Calculated properties

AgPt3Ru4 (P2/m) by PET-OMat-S (machine-learned potential) → bulk elastic modulus 233 GPa
chalcopyrite AgAlS2 (I-42d) by HSE → computed VBM–CBM gap 3.18 eV [measured: band gap = 3.13 eV (single crystal, room-temperature gap)]
InS2Sc (R-3m) by rSCAN (remark: doubtful: it includes the strain energy of another functional's geometry) → ΔH_f -1.53 eV per atom
C6H4N2Se (P21/c), at 6 GPa by r2SCAN+D3(BJ) → longest C bond length in the first coordination shell 1.382 angstrom, volumetric strain -19.93 %
ordered Mg0.2Cd0.8S0.6Te0.4 (R3m), uniaxial strain ∥ [0001]: +1.5% by HSE → V/N 29.0 Å³ per atom
LaNa3Te3 (R-3) by PET-OMAD-S (machine-learned potential) → V/N 34.8 Å³ per atom
Mg2MnZr2 (I4/mmm), uniaxial strain ∥ [110]: -3% by r²SCAN → V/N 20.3 Å³ per atom
AuBGeS4 (I-4), using the AgBGeS4 cell parameters by PET-MAD-S 1.6 (machine-learned potential) → bulk elastic modulus 64 GPa
C10H3Br2Cl2IN2 (P1), at 2 GPa by rVV10 → average electron effective mass 2.78 m_e
IrNbSi (F-43m), using the NbIrGe cell parameters by HSE → average nearest-neighbor distance 2.582 angstrom, mean Si-site bond distance (CN = 4) 2.582 angstrom
Ni3In2Bi (P-6m2) by OFR2 → computed VBM–CBM gap 0.00 eV
ordered In0.2Al0.8P0.4As0.6 (Imm2), using the InGa4P2As3 cell parameters by r²SCAN → directionally averaged hole effective mass (harmonic mean) 0.386 m_e
HfCo2Sn (Pm-3m) by MS-B86bl (remark: doubtful) → total magnetic moment per atom 0.50 μ_B/atom [measured: HfCo2Sn (L2_1, Fm-3m): saturation moment per atom = 0.388 μB]
IrMoO5 (Pmma) by r²SCAN → V/N 11.4 Å³ per atom
N4Ta2VW (P3m1) by r2SCAN+rVV10 → N(E) within ~0.2 eV of E_F 0.244 states/eV per atom
CdGeO6Te (P312) by GGA-PBEsol → bulk elastic modulus 131 GPa
Au2Ni7 (P-62m) by SCAN+rVV10 → N(E) within ~0.2 eV of E_F 0.888 states/eV per atom, DOS spin polarization near E_F -63.53 %, largest local magnetic moment (spin contribution) 0.815 μ_B
Al6CoPtRh4 (P4/mmm) by WC → N(E) within ~0.4 eV of E_F 0.336 states/eV per atom, DOS spin polarization near E_F 2.30 %, largest local magnetic moment (spin contribution) 0.176 μ_B
AlNaO8W2 (P-3m1), using the InAlW2O8 cell parameters by PBEsol0 → computed VBM–CBM gap 6.75 eV
Sc4RhAu2Ga (R-3m) by SG4 → N(E) within ~0.2 eV of E_F 0.668 states/eV per atom
In2S2Se (R-3m) by rev-vdW-DF2 → second-order elastic constant C33 36.95 GPa, second-order elastic constant C44 15.57 GPa, ν_H 0.253
La6MoO12 (R-3) by GGA-PBEsol → Voigt–Reuss–Hill shear modulus 53.84 GPa, Hill Young's modulus E_H 142.2 GPa, second-order elastic constant C11 205.2 GPa, second-order elastic constant C12 107.3 GPa, second-order elastic constant C13 87.73 GPa
ordered La4ScSbSe0.5S1.5 (C2/m) by r²SCAN → N(E) within ~0.4 eV of E_F 0.983 states/eV per atom
Ba4ClFN4 (C2) by SCAN+rVV10 → N(E) within ~0.2 eV of E_F 0.417 states/eV per atom